Computed values

wurtzite AlN in P63mc, (10-10) surface, 13.5 Å film / HSE06@PBE / calculated lowest direct band-gap energy E$_{dir}$ 4.009 eV; vs lab value: bulk AlN (wurtzite, P63mc): band gap = 6.2 eV (298 K)
ordered Ga$_{0.75}$Al$_{0.25}$As in Cm, (010) facet, 10.2 Å film / HSE06@PBE / calculated lowest direct band-gap energy E$_{dir}$ 1.885 eV; vs lab value: Ga0.75Al0.25As (alloy, F-43m): band gap = 1.81 eV (film, 300 K, direct, reflectivity)
Ta$_2$O$_5$ in Cmmm, (010) facet, 6.6 Å film / HSE06@PBE / calculated lowest direct band-gap energy E$_{dir}$ 4.741 eV; vs lab value: bulk Ta2O5 (Amm2): band gap = 4.0 eV (powder, diffuse reflectance)
rhombohedral YOF in R$\bar{3}$m, (0001) facet, 18.8 Å film / HSE06@PBE / calculated lowest direct band-gap energy E$_{dir}$ 6.610 eV; vs lab value: bulk YOF (R-3m): band gap = 7.2 eV (powder)
tetragonal HfO$_2$, (100) facet, 3.6 Å film / DFT (PBEsol) / calculated lowest direct band-gap energy E$_{dir}$ 3.970 eV; vs lab value: bulk HfO2 (phase not stated): smallest direct gap = 5.9 eV
CaCdF$_4$ in Pmmn / DFT-LDA / calculated lowest direct band-gap energy E$_{dir}$ 3.896 eV
PbSe in Cmcm, 2D sheet, 1 layer / HSE06@PBE / calculated lowest direct band-gap energy E$_{dir}$ 1.706 eV; vs lab value: bulk PbSe (rocksalt, Fm-3m): smallest direct gap = 0.29 eV (300 K)
ordered Hg$_{0.8}$Zn$_{0.2}$S in R3m, (11$\bar{2}$0) facet, 4.2 Å film / HSE06+D4 / calculated lowest direct band-gap energy E$_{dir}$ 2.263 eV